According to DFT-r2SCAN, Cu4 Ge1 S8 Si1 Zn2 (Amm2) has a volume of 18.2 A^3/atom. At the HSE12s level, Ti8Mn3Ag (P4/mmm) shows a volume of 15.3 A^3/atom. According to DFT-r2SCAN, Au1 Pd1 Sb4 (P4/mmm) has a volume of 25.2 A^3/atom. At the DFT (LDA) level, C2 Cs1 Pt1 Rb1 (P3m1) shows a volume of 25.8 A^3/atom. According to DFT-PBEsol, Ba2HfSTe2Se (Immm) has a volume of 31.3 A^3/atom. According to DFT-r2SCAN, In4 Si1 Ti5 (P4/mmm) has a volume of 18.0 A^3/atom. At the DFT-r2SCAN level, Ag1 Se3 Sn2 (C2/c) shows a volume of 24.5 A^3/atom. At the SG4 level, Be4 Cd2 Se3 Te3 (P3m1) shows a volume of 22.9 A^3/atom. According to r2SCAN+D3(BJ), NbW3S3Se5 (P3m1) (-2% biaxial strain in the (0001) plane) has a volume of 19.2 A^3/atom. At the DFT-r2SCAN level, Ag1 Br2 Cs1 I1 (I4/mmm) shows a volume of 34.7 A^3/atom. According to DFT (LDA), plutonium monosilicide (PuSi) (F-43m) (remark: not the ground state) has a volume of 30.2 A^3/atom. As measured, PuSi (Pnma) has a volume of 21.85 Å³/atom (diffraction). At the OFR2 level, calcium hexafluorotitanate (CaTiF₆) (Fm-3m) shows a volume of 17.3 A^3/atom. In experiments on CaTiF6 (R-3m), the volume is 16.99 Å³/atom (diffraction). According to PET-OMat-S (machine-learned potential), Mg1 S1 Se2 Te3 Zn5 (Pm) has a volume of 26.5 A^3/atom. According to PET-MAD-S 1.6 (machine-learned potential), C2 Ge3 Pb1 (P3m1) has a volume of 17.9 A^3/atom. According to DFT-PBEsol, Cu1 Ta1 (P4/nmm) has a volume of 14.6 A^3/atom. According to DFT-HSE06, Cu1 Ga2 Li1 S2 Se2 (C2) (remark: doubtful: two programs disagree under PBEsol) has a volume of 20.9 A^3/atom. According to DFT-PBEsol, Ge1 Pb6 Sn1 (Pmm2) has a volume of 37.9 A^3/atom. At the PET-MAD-S 1.6 (machine-learned potential) level, V5Se4 (I4/m) (+2.25% biaxial strain in the (001) plane) shows a volume of 16.3 A^3/atom. At the r2SCAN+D3(BJ) level, rutile magnesium fluoride (P4₂/mnm) (-3% biaxial strain parallel to (001)) shows a volume of 10.2 A^3/atom. Measurements on unstrained MgF2 (P42/mnm) find a volume of 10.73 Å³/atom (diffraction). According to DFT-PBEsol, Rb6Bi2SC4O16 (Fd-3) has a volume of 17.5 A^3/atom. At the DFT-HSE06 level, Al2 Ca1 O6 Zr1 (R3) shows a volume of 10.2 A^3/atom. At the DFT-HSE06 level, Cl1 Cs1 Ge1 O6 (P312) shows a volume of 14.6 A^3/atom. According to DFT-r2SCAN, Ga2AlB2As5 (Cm) has a volume of 18.8 A^3/atom. At the DFT-r2SCAN level, CdIrNiGa (F-43m) shows a volume of 14.5 A^3/atom.